DFT results

3C-silicon carbide [F4̄3m] (at 12 GPa) was studied in AM05, where its volume equals 9.9 Å³ per atom. When SiC (F-43m) at ambient pressure is measured, the volume is 10.35 Å³/atom (diffraction). Within vdW-DF-cx, hexagonal InBN₂ [P6̄m2] is found to have a volume of 14.2 Å³ per atom. Within DFT (PBE), cubic HfCo₂ [Fd3̄m] (at 9 GPa) is found to have a volume of 12.9 Å³ per atom. Experimentally, HfCo2 (Fd-3m) at ambient pressure has a volume of 13.68 Å³/atom (diffraction). Within DFT (PBE), tetragonal Sr₂SnPbO₆ [P4/mmm] (at 4 GPa) is found to have a volume of 14.3 Å³ per atom. trigonal Ga₅InN₆ [P3m1] (+1% biaxial strain in the (0001) plane) was studied in DFT (PBE), where its volume equals 12.6 Å³ per atom. Within TPSS, monoclinic GeSi₂ [C2/m] (+1.2% uniaxial strain along [100]) is found to have a volume of 21.4 Å³ per atom. Within DFT (PBEsol), monoclinic AuAgSn₃ [C2] is found to have a volume of 23.7 Å³ per atom. rhombohedral ordered TaS₀.₅Se₁.₅ [R3m] was studied in PBE+D3(BJ), where its volume equals 20.6 Å³ per atom. rhombohedral Co₂CrFe₃O₈ [R3̄m] (-1.5% biaxial strain in the (0001) plane) was studied in MACE-MPA-0 (machine-learned potential), where its volume equals 11.0 Å³ per atom. rhombohedral LiInPCl [R3m] (at 4 GPa) was studied in CHGNet 0.3.0+D3(BJ) (machine-learned potential), where its volume equals 18.7 Å³ per atom. Within DFT (PBEsol), tetragonal scandium niobate (ScNbO₄) [P4̄m2] is found to have a volume of 10.4 Å³ per atom. Within SevenNet-l3i5 (machine-learned potential), tetragonal MnCo₃ [P4/mmm] is found to have a volume of 10.2 Å³ per atom. Within DFT (PBE), orthorhombic ordered In₀.₅Ga₀.₅P₀.₅Sb₀.₅ [Pmm2] is found to have a volume of 28.1 Å³ per atom. Within DFT (PBEsol), tetragonal AgCuGa₂Se₄ [I4̄] is found to have a volume of 23.1 Å³ per atom. Within PBE+D3(BJ), cinnabar (HgS) [P3221] (-1.5% biaxial strain in the (10-10) plane) is found to have a volume of 23.4 Å³ per atom. As measured, unstrained HgS (P3221) has a volume of 23.55 Å³/atom (diffraction). trigonal ordered In₀.₅Ga₀.₅N [P3m1] (at 8 GPa) was studied in vdW-DF-C09, where its volume equals 13.1 Å³ per atom. Within PET-OMAD-S (machine-learned potential), rhombohedral Mg₂AsBr [R3̄m] is found to have a volume of 22.4 Å³ per atom. monoclinic W₂MoGe₃Si₃ [Cm] (+0.75% biaxial strain in the (001) plane) was studied in DFT (PBE), where its volume equals 14.7 Å³ per atom. Within r2SCAN meta-GGA, Ti3Pd3GeSi2 [P-62m] is found to have a volume of 15.1 Å³ per atom. Within DFT (PBE), orthorhombic ordered In₁.₅Al₀.₅NSb [Cmm2] (at 3 GPa) is found to have a volume of 21.8 Å³ per atom. Within DFT (PBEsol), monoclinic ordered Mg₀.₅Zn₀.₅Te [Cm] is found to have a volume of 30.6 Å³ per atom. Within MACE-MPA-0 (machine-learned potential), trigonal Ga₂AlP₂As [P3m1] (+1% uniaxial strain along [1-100]) is found to have a volume of 21.8 Å³ per atom. Within DFT (PBE), monoclinic CaGa₄O₇ [C2/c] (-2% biaxial strain in the (001) plane) is found to have a volume of 13.7 Å³ per atom. In the lab, unstrained CaGa4O7 (C2/c) shows a volume of 13.36 Å³/atom (diffraction). Within PET-OMAD-S (machine-learned potential), hexagonal tungsten carbide is found to have a volume of 10.3 Å³ per atom. Experiment gives it a volume of 10.38 Å³/atom (300 K, diffraction). tetragonal cesium silver antimony bromide (Cs₂AgSbBr₆) [I4/mmm] was studied in PET-MAD-S 1.6 (machine-learned potential), where its volume equals 35.3 Å³ per atom. orthorhombic Ru₂CuNi [Pmmm] was studied in DFT (PBEsol), where its volume equals 12.2 Å³ per atom. hexagonal Li₂AgF₃ [P6₃/mcm] was studied in PET-MAD-S 1.6 (machine-learned potential), where its volume equals 10.8 Å³ per atom. Sr2CuWS6 [Fm-3m] was studied in RPBE, where its volume equals 22.5 Å³ per atom. Within PET-OMat-S (machine-learned potential), In2TeS [Ima2] is found to have a volume of 30.7 Å³ per atom. Within DFT (PBE), Pt [Fm-3m] is found to have a volume of 15.6 Å³ per atom. Experimentally, it has a volume of 15.08 Å³/atom (diffraction). orthorhombic Ti₂Pd₃ [Cmcm] was studied in EAM (force field), where its volume equals 16.3 Å³ per atom. In experiments on Ti2Pd3 (Cmcm), the volume is 15.33 Å³/atom (diffraction). orthorhombic ordered Ta₀.₂₅Nb₀.₇₅P [Pmmm] was studied in MACE-MPA-0 (machine-learned potential), where its volume equals 15.1 Å³ per atom.